- Li2GeSe3 (Imm2): DFT (r2SCAN) energy of formation -0.89 eV per atom
- InMnGaF6 (P312, no. 149), under biaxial strain of -3% in the (0001) plane: PET-OMat-S (machine-learned potential) volume 16.9 Å³ per atom
- ZrPdCu (I4mm): DFT (r2SCAN) resistivity times mean free path, ρλ (in the basal plane) 13.32 10⁻¹⁶ Ω m², resistivity times mean free path, ρλ (along c) 17.38 10⁻¹⁶ Ω m²
- strontium zincate (P3_121, no. 152): rigid-ion Morse (force field) elastic constant C44 26.30 GPa, highest zone-centre vibration of the computed cell 718.2 cm⁻¹, Poisson's ratio (Hill average) 0.364, longitudinal speed of sound in a polycrystal 4.933 km/s, transverse speed of sound in a polycrystal 2.278 km/s, elastic Debye temperature 306.6 K
- CuGeNO (Pmmn, no. 59): DFT (r2SCAN) mean electron mass 0.30 electron masses
- La4PAsSb2 (P2/m, no. 10): PET-OMAD-S (machine-learned potential) (remark: without LO-TO splitting) top optical phonon 193 cm⁻¹
- dimanganese boride (I4/mcm, no. 140), under 8 GPa: DFT (r2SCAN) density of states within about 0.2 eV of the Fermi level 0.741 states/eV per atom
- Ca2InSbO6 (C2/m, no. 12): Hartree-Fock+SOC lowest optical phonon at the zone centre (negative if imaginary) 90.79 cm⁻¹
- ScZn2 (P-62m, no. 189): DFT-PBEsol density of states within about 0.2 eV of the Fermi level 0.486 states/eV per atom
- InGa2AlP3Sb (Cm, no. 8): GFN1-xTB (tight binding) transverse speed of sound in a polycrystal 2.551 km/s, elastic Debye temperature 295.3 K
- hcp Al (P63/mmc): DFT-PBEsol density of states within about 0.4 eV of the Fermi level 0.426 states/eV per atom
- LiSrZnF6 (P312, no. 149), (0001) plane strained biaxially by +1.5%, remaining dimensions unchanged: DFT (r2SCAN) lowest optical phonon at the zone centre (negative if imaginary) 82.48 cm⁻¹
- Sn2PbSiO8 (C2/m, no. 12): DFT (r2SCAN) hole mass (harmonic mean over directions) 1.615 m_e
- Ge3Si6C (Cm, no. 8): DFT-PBEsol (remark: without LO-TO splitting) top optical phonon 632 cm⁻¹
- BaSrBiSbO6 (Cm, no. 8): DFT (r2SCAN) mean electron mass 0.39 electron masses
- LiScSSe (Cc): PET-OMat-S (machine-learned potential) shear modulus (Hill average) 9.52 GPa, Young's modulus (Hill average) 26.06 GPa, highest zone-centre vibration of the computed cell 339.8 cm⁻¹, Poisson's ratio (Hill average) 0.368, longitudinal speed of sound in a polycrystal 4.107 km/s, transverse speed of sound in a polycrystal 1.875 km/s
- 2H-molybdenum(IV) telluride, uniaxial strain ε = +1% along [11-20]: hybrid DFT (HSE06) theoretical smallest direct gap 1.378 eV [measured: MoTe2 (P63/mmc): smallest direct gap 1.06 eV (roughly, as the A exciton's energy, at an unstated temperature, by spectroscopic ellipsometry, on exfoliated multilayer flakes)]
- Al6Si5 (R-3c), -2.4% biaxial strain in the (0001) plane: DFT-PBEsol lowest optical phonon at the zone centre (negative if imaginary) 51.36 cm⁻¹
- Cd3Sn2Te5 (C2/m): DFT (r2SCAN) density 6.802 g/cm³, mean distance to the nearest neighbour 3.052 Å, lattice constant a 13.79 Å, lattice constant b 6.221 Å, lattice constant c 9.748 Å, β of the conventional cell 134.9 °
- SnZnTe2 (R3m, no. 160), under 1 GPa: r2SCAN+rVV10 volume 31.5 Å³ per atom
- TiIrRhIn (I-4m2, no. 119): DFT (r2SCAN) resistivity times mean free path, ρλ (along c) 5.896 10⁻¹⁶ Ω m²
- SrAuP (P-6m2, no. 187): optB88-vdW volume 23.8 Å³ per atom
- PbGe2 (P-3m1): AM05 theoretical band gap 0.00 eV
- RhClI2 (C2/m, no. 12): r2SCAN+D3(BJ)-ATM energy of formation -0.72 eV per atom